crystal	space group	case	theory	result	experimental value
In5P3As2	Cm	-0.5% uniaxial strain along [001]	GFN1-xTB (tight binding)	E(ε) − E(0) 0.147 meV per atom; σ (uniaxial, tension positive) -0.348 GPa	-
Ge$_2$N$_4$Sn	Imma, no. 74	+0.75% equibiaxial strain in (001)	DFT-LDA	calculated direct band gap 0.457 eV	-
ITl	F-43m, no. 216	-	GGA-PBEsol	electron band mass 0.66 m0	-
CSi$_3$	P-4m2, no. 115	-	GGA-PBE	lattice constant a 3.440 Å; lattice parameter c 5.026 Å; volumetric mass density 2.687 g/cm^3; mean NN distance 2.068 Å	-
Co$_2$FP	R-3m, no. 166	4 GPa	GGA-PBEsol	volume change -2.158 %	-
Pb$_2$SSe	P4/nmm, no. 129	-0.75% equibiaxial strain in (001)	HSE06 hybrid DFT	calculated bandgap 0.78 eV	unstrained PbS0.5Se0.5 (alloy, Fm-3m): band gap 0.33 eV (300 K)
Ag2H6SeSO10	P1	on the lattice of Na2H6SeSO10	GGA-PBEsol	static ε$_r$ 7.5	-
Ti2PdZn	P4/mmm	-3% biaxial strain in the (001) plane, other dimensions held	GGA-PBEsol	mean NN distance 2.638 Å; shortest bond length from Zn to its first coordination sphere 2.631 Å; distance from zinc to the furthest atom in its first coordination sphere 3.094 Å	-